Ba2B10O17 (P-1), r²SCAN-relaxed geometry / r2SCAN with independent particles and HSE06's gap, where absorption reaches 1 per μm (remark: by direct transitions alone, 0.28 eV above the indirect gap) / calculated optical bandgap (E_g^opt) 7.91 eV
Pb7Bi4Se13 (C2/m) / DFT-r2SCAN / cohesive energy 3.14 eV per atom
wurtzite ZnO (P6_3mc) / vdW-DF-cx / lattice parameter along the a axis 3.238 Å / cell length c 5.233 Å; vs experiment: a = 3.25, c = 5.213 Å (wurtzite, 298 K)
Lu5Si3 (P6_3/mcm) / DFT-PBE / lattice parameter along the a axis 8.214 Å / cell length c 6.148 Å; vs experiment: a = 8.2, c = 6.142 Å (diffraction)
NiNb2O6 (Pbcn) / PBE+U / net magnetic moment μ 0.22 μB per atom
rock salt SrO (Fm-3m) / DFT-r2SCAN / ΔH_f -2.98 eV per atom; vs experiment: formation enthalpy -592 kJ/mol, or -3.07 eV/atom (298 K)
rock salt LiBr (Fm-3m) / rVV10 / zone-center TO phonon frequency 158 cm-1; vs experiment: zone-centre TO phonon 170.9 cm⁻¹ (300 K)
Cu2ZnSnSe4 (I-42m) / HSEsol / calculated electronic band gap 0.68 eV; vs experiment: Cu2ZnSnSe4 (kesterite, I-4): band gap 1.0 eV (approximate value)
Ca4Al6WO16 (I-43m) / DFT-r2SCAN / cohesive energy 6.25 eV per atom
Sr2Bi2O5 (Pnma) / BEEF-vdW / volume 20.1 Å³ per atom
alpha-B6O / RPBE / lattice parameter along the a axis 5.423 Å / cell length c 12.406 Å; vs experiment: a = 5.385, c = 12.32 Å (rhombohedral, alpha-boron related, hexagonal setting, powder X-ray diffraction)
Na2In2GeSe6 (Cc), geometry: r2SCAN-rVV10 / PBE0 / calculated lowest direct bandgap 3.07 eV; vs experiment: band gap 2.47 eV (monoclinic)
triclinic CuWO4 / DFT (LDA) / volume 10.6 Å³ per atom; vs experiment: volume 11.10 Å³/atom (diffraction)
AlBr3 (P2_1/c) / DFT-PBEsol (remark: it relaxed far from the starting structure) / lattice parameter along the a axis 7.269 Å / lattice parameter b 10.250 Å / cell length c 8.460 Å / crystallographic angle β 94.04 °
Ba2GdInTe5 (Cmc2_1) / r2SCAN+rVV10 / volume 36.4 Å³ per atom; vs experiment: volume 35.32 Å³/atom (153 K, diffraction)
L21 Co2TiSn / DFT-HSE06 / lattice parameter along the a axis 6.091 Å; vs experiment: a = 6.072 Å (295 K, X-ray powder diffraction)
V2GeC (P63/mmc) / RPBE / net magnetic moment μ 0.00 μB per atom
alpha-BaZn2As2, r²SCAN-relaxed geometry / G₀W₀@r2SCAN / calculated electronic band gap 0.95 eV; vs experiment: BaZn2As2 (tetragonal ThCr2Si2-type (beta), I4/mmm): band gap 0.23 eV (ceramic, four-probe dc conductivity)
C15 CsBi2 / DFT-PBE / lattice parameter along the a axis 9.854 Å; vs experiment: a = 9.76 Å (C15 Cu2Mg type)
Co2B (I4/mcm), r²SCAN-relaxed geometry / RPA (remark: from ferromagnetic hcp Co) / ΔH_f -0.13 eV per atom
MgS (F-43m) / r2SCAN+D3 / calculated electronic band gap 4.22 eV
rhombohedral CsGeCl3 (R3m) / r2SCAN+D4 / ΔH_f -1.57 eV per atom
RbClO3 (R3m) / DFT-PBE / volume 20.1 Å³ per atom; vs experiment: volume 17.51 Å³/atom (diffraction)
B1 KBr / PBE0 / ΔH_f -1.91 eV per atom; vs experiment: formation enthalpy -393.9 kJ/mol (compiled standard enthalpy)